Calculated properties

ReBC (P6_3mc, no. 186) was studied in GGA-PBE, where its density of states N(E) averaged over approximately E_F ± 0.2 eV equals 0.247 states/eV per atom.
ScAgCs2Cl6 (P-3m1, no. 164) was studied in GGA-PBEsol, where its density ρ equals 3.662 g/cm^3, its average nearest-neighbour interatomic distance equals 2.734 Å, its lattice constant a equals 7.231 Å, its lattice constant c equals 6.322 Å and its mean distance between the silver site and the 6 closest atoms equals 2.689 Å.
Within HSE06@PBE, ZrHfSr2O6 (P4/mmm, no. 123) (at p = 20 GPa) is found to have a computed energy band gap of 5.57 eV.
Al2TiHf3C2 (P-3m1, no. 164) (P-3m1 site ordering, fraction of unlike pairs = 17%) was studied in GGA-PBEsol, where its computed energy band gap equals 0.00 eV.
NiTa2S5 (Cmcm, no. 63) ((010) in-plane biaxial strain of +0.5%) was studied in LDA, where its mean atomic volume equals 18.1 Å³ per atom.
Within GGA-PBE, AuCoSe4 (P2_1/c, no. 14) (+2% (001) biaxial strain, out-of-plane dimension fixed) is found to have an average nearest-neighbour interatomic distance of 2.484 Å, a minimum first-shell coordination distance d_min of Au of 2.598 Å and a maximum distance from Au to its first-shell neighbors of 3.059 Å.
GeSc4Te7 (P-3m1, no. 164) was studied in LDA, where its effective mass of electrons equals 0.67 m_e.
Within r²SCAN, a freestanding sheet of WS2 (biaxially strained in plane by +0.75%) (remark: without LO-TO splitting) is found to have a highest Γ-point phonon frequency of 432 cm^-1.
Within MACE-MPA-0 (machine-learned potential), IrRu3 (P-6m2, no. 187) is found to have a ΔE_f of -0.01 eV per atom.
Within PET-MAD-S 1.6 (machine-learned potential), ZrHfBa2Se6 (P-3m1, no. 164) (remark: without LO-TO splitting) is found to have a highest Γ-point phonon frequency of 264 cm^-1.
Within GGA-PBE, Ti8LiO13 (R-3, no. 148) (at p = 4 GPa) is found to have a density of states N(E) averaged over approximately E_F ± 0.4 eV of 0.287 states/eV per atom.
Within PET-OMat-S (machine-learned potential), rocksalt PbSe is found to have a mean atomic volume of 30.0 Å³ per atom. Experimentally, it has a volume of 28.71 Å³/atom (diffraction).
Within PET-OMat-S+D3(BJ) (machine-learned potential), Mo3WS8 (Pmm2, no. 25) (+1.8% shear, axes [100] and [010]) is found to have an E_strain of 0.237 meV/atom and a shear stress σ_s of 0.230 GPa.
Within r²SCAN, CrAg2O4 (Cmcm, no. 63) is found to have a hole effective mass (harmonic mean over directions) of 1.176 m_e.
Pb2LuAsO6 (P4/mmm, no. 123) (at p = 5 GPa) was studied in r²SCAN, where its mean atomic volume equals 13.1 Å³ per atom.
Within GGA-PBE, a freestanding sheet of Ge2SSe (biaxially strained in plane by +0.5%) (remark: doubtful: it relaxed to a cell whose proportions differ from the given one's by over 8%) is found to have an ionization energy of 4.69 eV.